{"compound": "BaS", "space_group": "No. 194", "method": "DFT-r2SCAN", "calculated VBM–CBM gap [eV]": 2.73, "measured": "BaS (Fm-3m): band gap 3.78 eV"}
{"compound": "hexagonal WO3", "space_group": "No. 191", "method": "DFT-PBEsol", "calculated VBM–CBM gap [eV]": 0.61, "measured": "WO3 (hexagonal, P6/mmm): band gap 2.74 eV (nanostructure, UV-vis diffuse reflectance)"}
{"compound": "MoP", "space_group": "No. 187", "system": "-1.2% biaxial strain parallel to (0001)", "method": "optB88-vdW", "calculated VBM–CBM gap [eV]": 0.00, "measured": "unstrained MoP (P-6m2): band gap 0 eV (a metal, no gap)"}
{"compound": "SnSi5C6", "space_group": "No. 156", "system": "-0.75% biaxial strain parallel to (10-10)", "method": "DFT-PBEsol", "calculated VBM–CBM gap [eV]": 0.70}
{"compound": "CePbCuO4", "space_group": "No. 107", "method": "DFT-PBEsol", "calculated VBM–CBM gap [eV]": 0.00}
{"compound": "ordered In0.5Al0.5As0.5Sb0.5", "space_group": "No. 25", "method": "RPBE", "calculated VBM–CBM gap [eV]": 0.18}
{"compound": "CSi7", "space_group": "R3m", "method": "DFT-PBEsol", "calculated VBM–CBM gap [eV]": 0.00}
{"compound": "HfTaNbC3", "space_group": "No. 164", "system": "P-3m1-ordered, unlike-pair fraction 33%", "method": "DFT-PBEsol", "calculated VBM–CBM gap [eV]": 0.00}
{"compound": "ZrSSe", "system": "nanosheet", "method": "GFN1-xTB (tight binding)", "calculated VBM–CBM gap [eV]": 0.77}
{"compound": "Ta3SiGe4", "space_group": "No. 215", "method": "DFT-PBE", "calculated VBM–CBM gap [eV]": 0.00}
{"compound": "ordered Ba0.5Ca0.5ZrO3", "space_group": "No. 121", "system": "constrained to the BaSrZr2O6 lattice", "method": "HSE06@PBE", "calculated VBM–CBM gap [eV]": 5.49}
{"compound": "ordered Sn0.3125Ge0.4375Si0.25", "space_group": "No. 156", "method": "DFT-HSE06", "remark": "doubtful: the step to a band edge, which was taken from another method's bands, may not hold here", "calculated VBM–CBM gap [eV]": 0.00}